crystal; symmetry; case; method; result; experiment
GaSc3O6; R3, no. 146; -; LDA; "density ρ 4.620 g cm⁻³; average nearest-neighbor distance 1.993 angstrom; a 5.200 angstrom; c-axis length 13.84 angstrom; mean distance between the scandium site and the 6 closest atoms 2.101 angstrom"; -
γ-Si3N4; Fd-3m, no. 227; -0.5% (001) biaxial strain; PBE; "density ρ 3.971 g cm⁻³; average nearest-neighbor distance 1.811 angstrom; shortest Si–neighbor distance in the first coordination shell 1.782 angstrom; largest Si–ligand distance in the first coordination shell 1.895 angstrom; out-of-plane strain ε⊥ for the (001) orientation 0.357 %"; unstrained Si3N4 (γ, Fd-3m): density 3.93 g/cm³ (structural data)
ScTaPd2Pb2; R3m; -; PBE; "density ρ 10.77 g cm⁻³; average nearest-neighbor distance 2.731 angstrom; a 4.524 angstrom; c-axis length 22.26 angstrom; mean distance between the Pb site and its first-shell neighbors 2.963 angstrom"; -
B2 AuZn; Pm-3m; -; PBEsol; "density ρ 14.23 g cm⁻³; average nearest-neighbor distance 2.709 angstrom; a 3.128 angstrom; mean distance between the gold site and the 8 closest atoms 2.709 angstrom"; a = 3.15 Å (β' cP2)
GeBi4Te7; P-3m1, no. 164; -; rev-vdW-DF2; "density ρ 7.477 g cm⁻³; average nearest-neighbor distance 3.083 angstrom; a 4.389 angstrom; c-axis length 23.99 angstrom; mean distance between the bismuth site and the 6 closest atoms 3.175 angstrom"; density 7.61 g/cm³ (hexagonal), a = 4.348, c = 23.92 Å
SrZn2; Fd-3m; -; PBE; "density ρ 5.218 g cm⁻³; average nearest-neighbor distance 3.075 angstrom; a 8.223 angstrom; mean distance between the zinc site and the 6 closest atoms 2.907 angstrom"; -
ordered In0.25Sc0.75N; C2/m, no. 12; -; PBEsol; "density ρ 5.497 g cm⁻³; average nearest-neighbor distance 2.221 angstrom; a 10.56 angstrom; lattice parameter b 3.206 angstrom; c-axis length 5.532 angstrom; β (conventional cell) 99.73 °"; -
WSe3; P-421m, no. 113; -; PBE; "density ρ 4.005 g cm⁻³; average nearest-neighbor distance 2.310 angstrom; a 13.25 angstrom; c-axis length 3.974 angstrom; mean distance between the Se site and its first-shell neighbors 2.861 angstrom"; -
W2ZrN3; P3m1, no. 156; -; PBE; "density ρ 10.66 g cm⁻³; average nearest-neighbor distance 1.995 angstrom; a 3.120 angstrom; c-axis length 18.50 angstrom; mean distance between the zirconium site and the 4 closest atoms 2.112 angstrom"; -
Mg; Im-3m; -; PBEsol; "density ρ 1.797 g cm⁻³; average nearest-neighbor distance 3.078 angstrom; a 3.555 angstrom; shortest interatomic distance involving Mg 3.078 angstrom"; Mg (P63/mmc): density 1.738 g/cm³ (at STP)
VCoNiSi6; I4mm, no. 107; -; PBEsol; "density ρ 4.642 g cm⁻³; average nearest-neighbor distance 2.321 angstrom; a 3.602 angstrom; c-axis length 18.59 angstrom; mean distance between the vanadium site and the 8 closest atoms 2.530 angstrom"; -
Al2TaSbO8; Cm, no. 8; -; PBEsol; "density ρ 5.672 g cm⁻³; average nearest-neighbor distance 1.862 angstrom; a 12.14 angstrom; lattice parameter b 3.813 angstrom; c-axis length 6.423 angstrom; β (conventional cell) 107.4 °"; -
SnO2; Fddd, no. 70; -; PBEsol; "density ρ 3.644 g cm⁻³; average nearest-neighbor distance 1.928 angstrom; a 5.659 angstrom; lattice parameter b 11.32 angstrom; c-axis length 17.15 angstrom; mean distance between the tin site and the 4 closest atoms 1.933 angstrom"; SnO2 (cassiterite, P42/mnm): density 6.95 g/cm³ (single crystal)
ordered Sn0.5Ge0.5Te2; Cmc21, no. 36; -; r2SCAN; "density ρ 5.873 g cm⁻³; average nearest-neighbor distance 2.768 angstrom; a 4.196 angstrom; lattice parameter b 15.89 angstrom; c-axis length 11.90 angstrom; mean distance between the tin site and the 8 closest atoms 3.238 angstrom"; -
PdSn4; Ccce, no. 68; -; PBEsol; "density ρ 8.193 g cm⁻³; average nearest-neighbor distance 2.779 angstrom; a 6.428 angstrom; lattice parameter b 11.44 angstrom; c-axis length 6.410 angstrom; mean distance between the palladium site and the 8 closest atoms 2.788 angstrom"; a = 6.442, b = 11.445, c = 6.389 Å (on the paper's own axes)
HfSiO4; F-43m, no. 216; -1.5% (001) biaxial strain; PBE; "density ρ 3.232 g cm⁻³; average nearest-neighbor distance 1.680 angstrom; shortest Hf–neighbor distance in the first coordination shell 1.932 angstrom; largest Hf–ligand distance in the first coordination shell 1.932 angstrom; out-of-plane strain ε⊥ for the (001) orientation 2.283 %"; unstrained HfSiO4 (hafnon, zircon type, I41/amd): density 7 g/cm³
B5P3AsSb; R3m; -; r2SCAN; "density ρ 4.285 g cm⁻³; average nearest-neighbor distance 1.999 angstrom; a 3.350 angstrom; c-axis length 41.11 angstrom; mean distance between the boron site and the 4 closest atoms 2.055 angstrom"; -
ScGdCuO4; Cmcm, no. 63; -; PBEsol; "density ρ 6.737 g cm⁻³; average nearest-neighbor distance 2.026 angstrom; a 5.362 angstrom; lattice parameter b 11.37 angstrom; c-axis length 5.331 angstrom; mean distance between the scandium site and the 8 closest atoms 2.374 angstrom"; -
Mg2Ga2O5; P21/m, no. 11; -; PBE; "density ρ 4.014 g cm⁻³; average nearest-neighbor distance 1.888 angstrom; a 7.227 angstrom; lattice parameter b 3.192 angstrom; c-axis length 9.840 angstrom; β (conventional cell) 102.3 °"; -
InBAlN3; P3m1; -; PBEsol; "density ρ 5.130 g cm⁻³; average nearest-neighbor distance 1.765 angstrom; a 3.078 angstrom; c-axis length 15.36 angstrom; mean distance between the boron site and the 4 closest atoms 1.760 angstrom"; -
Ba3Zr3In2C2; P-4m2; -; r2SCAN; "density ρ 6.001 g cm⁻³; average nearest-neighbor distance 2.651 angstrom; a 4.924 angstrom; c-axis length 10.72 angstrom; mean distance between the barium site and the 2 closest atoms 2.786 angstrom"; -
PdFe3; R-3m, no. 166; -; PBEsol; "density ρ 9.138 g cm⁻³; average nearest-neighbor distance 2.496 angstrom; a 2.667 angstrom; c-axis length 24.25 angstrom; mean distance between the iron site and the 12 closest atoms 2.589 angstrom"; -
YN; P63/mmc, no. 194; relaxed from P63/mmc; PBE; "density ρ 4.955 g cm⁻³; average nearest-neighbor distance 2.324 angstrom; a 4.026 angstrom; c-axis length 4.915 angstrom; shortest interatomic distance involving Y 2.324 angstrom"; YN (cubic, Fm-3m): density 5.9 g/cm³ (theoretical (fully dense) density)
TaSbSe5; I4mm, no. 107; -; PBEsol; "density ρ 3.705 g cm⁻³; average nearest-neighbor distance 2.488 angstrom; a 6.500 angstrom; c-axis length 14.80 angstrom; mean distance between the selenium site and the 2 closest atoms 2.625 angstrom"; -
PtCoGeSi; Pmc21, no. 26; -; PBEsol; "density ρ 10.74 g cm⁻³; average nearest-neighbor distance 2.306 angstrom; a 3.428 angstrom; lattice parameter b 6.030 angstrom; c-axis length 5.307 angstrom; mean distance between the cobalt site and the 10 closest atoms 2.521 angstrom"; -
In2AlAs3; P3m1; -; PBEsol; "density ρ 5.056 g cm⁻³; average nearest-neighbor distance 2.541 angstrom; a 4.210 angstrom; c-axis length 10.30 angstrom; mean distance between the arsenic site and the 4 closest atoms 2.579 angstrom"; -
Na3F2Cl; C2/m, no. 12; -; PBEsol; "density ρ 2.519 g cm⁻³; average nearest-neighbor distance 2.375 angstrom; a 6.165 angstrom; lattice parameter b 10.68 angstrom; c-axis length 6.053 angstrom; β (conventional cell) 109.5 °"; -
RuAsSb; Pmn21, no. 31; -; PBEsol; "density ρ 8.785 g cm⁻³; average nearest-neighbor distance 2.502 angstrom; a 3.079 angstrom; lattice parameter b 6.422 angstrom; c-axis length 5.694 angstrom; mean distance between the antimony site and the 4 closest atoms 2.653 angstrom"; RuAsSb (loellingite, Pnnm): density 8.45 g/cm³ (298 K)
InGaN2; P3m1; -; PBE; "density ρ 6.345 g cm⁻³; average nearest-neighbor distance 2.017 angstrom; a 3.398 angstrom; c-axis length 5.562 angstrom; mean distance between the Ga site and its first-shell neighbors 1.946 angstrom"; -
ordered Sn0.25Ge0.25Si0.5S2; Pmmm, no. 47; -; PBEsol; "density ρ 3.625 g cm⁻³; average nearest-neighbor distance 2.324 angstrom; a 3.487 angstrom; lattice parameter b 8.062 angstrom; c-axis length 8.212 angstrom; mean distance between the S site and its first-shell neighbors 2.438 angstrom"; -
Sc2CO; P-6m2; -; PBE; "density ρ 3.463 g cm⁻³; average nearest-neighbor distance 2.198 angstrom; a 3.807 angstrom; c-axis length 4.507 angstrom; mean distance between the scandium site and the 4 closest atoms 2.212 angstrom"; -
LiPbAlAs2; Pmmm, no. 47; -; LDA; "density ρ 5.345 g cm⁻³; average nearest-neighbor distance 2.608 angstrom; a 3.697 angstrom; lattice parameter b 4.612 angstrom; c-axis length 7.124 angstrom; mean distance between the lithium site and the 4 closest atoms 2.663 angstrom"; -